DFT results

| Crystal | Symmetry | System | experimental value | Method | Remark | Result |
|---|---|---|---|---|---|---|
| MgAl2Se2S2 | R-3m | - | - | r2SCAN+rVV10 | - | density 3.64 g/cm³; energy above competing phases 121 meV/atom; cohesive energy 4.14 eV/atom |
| WSi2O7 | P2 | (10-1) surface | - | r2SCAN+rVV10 | - | ionization energy 8.9 eV |
| crystal of SnO grown at anion share 1 and a temperature of 400 °C, with potassium doping of 10^17 per cm³ | - | - | - | VASP (PBEsol with hybrid band edges) | in holes, at the solubility limit | log10 of the doping limit per cm³ 17.16 |
| L12 ScIr3 | Pm-3m | - | - | DFT (PBE) | - | net magnetic moment 0.0 μB/atom |
| Cu2SnF6 | C2/m | - | - | hybrid DFT (HSE06) | - | calculated least direct gap 1.76 eV |
| rock-salt ThP | - | - | formation enthalpy -361.3 kJ/mol (298 K, relative to white phosphorus) | DFT (PBE) | - | formation energy -1.6 eV/atom |
| KCl·H2O | Pmma | - | - | hybrid DFT (HSE06) | - | calculated band gap 6.5 eV |
| Th2S3 | Pnma | (110) surface | - | DFT (PBE) | - | work function 3.9 eV |
| LiSr2PdH5 | Pmmm | - | - | DFT (r2SCAN) | - | net magnetic moment 0.0 μB/atom |
| TaMo (B2) structure at a richness in molybdenum of 0.5 | - | - | - | DFT (PBE) | - | mean work function 4.24 eV |
| RbPbBr3 | Pnma | interstitial H | - | the study of a defect (r2SCAN+rVV10, against HSE06's band edges) | - | defect's formation energy in mid-gap, under the growth that favours it 2.15 eV; formation energy of interstitial H⁺ at the valence-band top 0.79 eV |
| Li4Sc5Po6Te4 | P-3m1 | (0001) surface | - | r2SCAN+rVV10 | - | work function 6.2 eV |
| Ti3WC4 | Pm-3m | - | - | DFT (r2SCAN) | - | net magnetic moment 0.0 μB/atom |
| NbN/1.8 nm HfO2/1 nm SiO2 (cap plane: 1 Al, O plane: 3 N, 2nd-plane vacancies: 2) | - | - | - | DFT (PBEsol) | - | work of separation 6.40 J/m² |
| LaCoGe | P4/nmm | - | - | hybrid DFT (HSE06) | - | calculated band gap 0.0 eV |
| Si, doped with 10^18 cm⁻³ In, grown at 900 °C | - | - | - | Our DFT code (r2SCAN) | an upper limit | log10 of the compensating charge per cm³ 12 |
| LiSiBO4 | Pc | - | LiSiBO4 (I-4): volume 9.29 Å³/atom (diffraction) | DFT (r2SCAN) | - | volume 9 Å³/atom |
| ThOs2Si2 | I4/mmm | - | - | DFT (PBEsol) | - | density 13.01 g/cm³; states at Fermi level 0.55 per eV per atom |
| LiCuTe | P4/nmm | - | - | r2SCAN+D4 | - | net magnetic moment 0.0 μB/atom |
| (0001)-oriented Rb4Bi5Te10 surface | R-3m | - | - | DFT (r2SCAN) | - | work function 5.9 eV |
| hexagonal InGaO3 | P6_3/mmc | N_{O} | - | DFT (r2SCAN) | - | defect's Huang-Rhys factor 19.6; room-temperature width of the acceptor's emission band 0.62 eV |
| −0.2% strained Rh/Ni/Ru(0001) at 190 °C | - | - | - | Our DFT code (PBE) | - | d-band centre -1.70 eV; lowest exchange energy with the second layer -0.14 eV; CO adsorption energy -2.03 eV; C-O stretch of atop CO 2029 cm⁻¹ |
| NaSrBi2O6 | Pmc2_1 | - | - | DFT (r2SCAN) | - | formation energy -1.6 eV/atom |
| LaY[Co(CN)6]2 | - | - | - | r2SCAN-D4 | - | stiffness under even strain 23.3 GPa; binding of H2 8.62 kJ/mol; largest sphere that fits 4.03 Å |
| TlSnF7 | P2_1 | - | - | hybrid DFT (HSE06) | - | calculated least direct gap 4.24 eV |
| TbBi2O4Cl | P4/mmm | - | - | hybrid DFT (HSE06) | 4f levels left out | calculated least direct gap 2.75 eV |
| ZrPd2 | I4/mmm | interstitial H | - | DFT (r2SCAN) | - | binding energy of one added H atom 0.07 eV; volume that one added H atom takes up 2.4 Å³; change of the cell's net moment with one H atom added 0.00 μB |
| Cu on Cu(100) at +2% strain, at 410 K and 0.02 ML/s | - | - | - | PBE barriers and bonds in kinetic Monte Carlo | - | log10 of the islands per cm² 12.02; seed left bare at 1 ML 3.79 % |
| crystal of SnSe grown at anion share 0.5 and a temperature of 540 °C, with sodium doping of 10^16 per cm³ | - | - | - | Our DFT code (r2SCAN) | - | log10 of the holes per cm³ 19.73; log10 of the compensating charge per cm³ 14.58; log10 of the solubility per cm³ 20.35; supersaturation -0.849 eV |
| CuSbF6 | R-3 | - | - | DFT (r2SCAN) | - | net magnetic moment 0.0 μB/atom |
| −2% strained Pt/Rh/Pd(111) at 150 °C | - | - | - | Our DFT code (PBE) | - | d-band centre -2.55 eV; lowest exchange energy with the second layer 0.20 eV; M-CO stretch of atop CO 497 cm⁻¹; desorption temperature 434 K; CO coverage 0.30 ML |
| (110)-oriented CaPdSi3 surface | I4mm | - | - | DFT (r2SCAN) | - | work function 4.1 eV |